PET-MAD, in a cluster expansion on structures that the potential relaxed and DFT didn't run on NbRh2B2 (space group P3_1), pair: Nb Rh finished: order–disorder temperature TOD from a cluster expansion (CE) of ML-potential energies = 3664 K, proportion of antisites at 1000 K predicted by a cluster expansion of machine learning interatomic potential energies = 0.0 %, cluster-expansion ordering energy based on a machine-learned interatomic potential = 169 meV per atom
DFT (r2SCAN) run on DyIr2Be3 (space group P6/mmm) finished: E_form = -0.57 eV atom⁻¹
r2SCAN+rVV10 run on Cu2WSe4 (space group P-42m) finished: E_form = -0.36 eV atom⁻¹
r2SCAN+rVV10 run on PtIn6Ga2O8 (space group Fm-3m) finished: magnetic moment = 0.00 μB per atom
r2SCAN+rVV10 run on NbMo2NiB3 (space group Cmcm) finished: E_form = -0.62 eV atom⁻¹
r2SCAN+rVV10 run on Li4(I2)(TeO3)2 (space group P21/c) finished: E_form = -1.52 eV atom⁻¹
DFT (r2SCAN) run on RbLiGeF6 (space group F-43m) (remark: without LO-TO splitting) finished: maximum zone-center phonon frequency (no LO-TO splitting) = 602 1/cm
DFT (r2SCAN) run on Sr2(TeO3)Br2 (space group P1) finished: crystallographic density Dx = 4.19 g cm⁻³, decomposition energy ΔEd (compound minus competing phases) = 132 meV per atom, atomization energy per atom = 4.27 eV atom⁻¹
DFT (r2SCAN) run on LiRuIr2Zn2 (space group Amm2), no spin finished: mean atomic volume = 13.5 A^3/atom
r2SCAN+rVV10 run on KMgSb (space group P4/nmm) finished: dn_avg/dP = -4.25 10⁻³ per GPa, maximum stress-optic coefficient = 30.71 per TPa, maximum M2 (longitudinal acoustic mode) = 18.7 10⁻¹⁵ s³/kg, highest value of the Brillouin figure n⁷p²/(ρv) = 71.0 10⁻⁹ m² s/kg
DFT (r2SCAN) run on NaBeBN2 (space group Fmmm) finished: high-frequency dielectric constant ε∞ = 3.69, frequency of the lowest Γ-point optical mode = 145 1/cm, highest phonon frequency at Γ with the non-analytical term correction = 1486 1/cm, mean polar phonon frequency = 251 1/cm
isotropic Eliashberg theory in PBEsol run on WCoP2 (space group P6_3/mmc) finished: superconducting transition temperature from isotropic Eliashberg theory = 0.8 K
r2SCAN+rVV10 run on LiPF6 (space group P21/c) (remark: without LO-TO splitting) finished: maximum zone-center phonon frequency (no LO-TO splitting) = 921 1/cm
r2SCAN, of the electrons alone run on ferroelectric LiNbO3 (space group R3c) finished: real part of the refractive index = 2.214, linear birefringence = 0.058 [experiment: refractive index 2.2 (average index), size of the birefringence 0.09 (single crystal, at 589 nm)]
hybrid DFT (HSE06) run on KB4O6F (space group R3) finished: calculated lowest direct bandgap = 7.40 eV
DFT (r2SCAN) run on Pb2(BO3)F (space group R3) finished: mean atomic volume = 15.5 A^3/atom [experiment: Pb2(BO3)F (P63/m): volume 15.75 Å³/atom (296 K, diffraction)]